At the DFT-r2SCAN level, B2 MgLa (No. 221) (+2% uniaxial strain parallel to [001]) (remark: without LO-TO splitting) shows a top zone-centre optical mode of 199 cm-1.

According to DFT-PBEsol, lanthanum oxytelluride (La2O2Te) (No. 139) ((001) plane strained biaxially by +4.5%) (remark: without LO-TO splitting) has a top zone-centre optical mode of 370 cm-1.

At the DFT-PBE level, hcp Hf (P63/mmc) (at 4.5 GPa) (remark: without LO-TO splitting) shows a top zone-centre optical mode of 112 cm-1.

At the PET-OMAD-S+D3(BJ) (machine-learned potential) level, cadmium zinc sulfide (CdZnS2) (No. 115) ((001) plane strained biaxially by -2.4%) (remark: without LO-TO splitting) shows a top zone-centre optical mode of 329 cm-1.

According to DFT-PBEsol, rocksalt strontium sulfide (No. 225) (remark: without LO-TO splitting) has a top zone-centre optical mode of 185 cm-1. As measured, it has a zone-centre TO phonon of 194 cm⁻¹ (NaCl type).

At the DFT-PBE level, copper indium diselenide (CuInSe2) (No. 166) (remark: without LO-TO splitting) shows a top zone-centre optical mode of 300 cm-1. Experiment gives CuInSe2 (I-42d) a highest zone-centre phonon of 212 cm⁻¹ (unpolarised far-infrared reflectivity).

According to PET-MAD-S 1.6 (machine-learned potential), beta-silicon carbide (remark: without LO-TO splitting) has a top zone-centre optical mode of 756 cm-1. Experimentally, SiC (F-43m) has a highest zone-centre phonon of 797.5 cm⁻¹ (3C (zinc blende), 292 K, FTIR reflectance).

According to DFT-r2SCAN, intermetallic NbZn2 (No. 227) (remark: without LO-TO splitting) has a top zone-centre optical mode of 330 cm-1.

At the PET-OMat-S (machine-learned potential) level, Al2 As1 Sb1 (No. 115) ((001) plane strained biaxially by +1%) (remark: without LO-TO splitting) shows a top zone-centre optical mode of 343 cm-1.

At the DFT-PBEsol level, sodium niobium sulfide (NaNbS2) (No. 194) (-0.5% uniaxial strain parallel to [0001]) (remark: without LO-TO splitting) shows a top zone-centre optical mode of 420 cm-1.

At the DFT-PBE level, rock-salt RbH (Fm-3m) (remark: without LO-TO splitting) shows a top zone-centre optical mode of 396 cm-1.

At the DFT-PBEsol level, lutetium copper silicide (LuCu2Si2) (No. 139) (remark: without LO-TO splitting) shows a top zone-centre optical mode of 488 cm-1.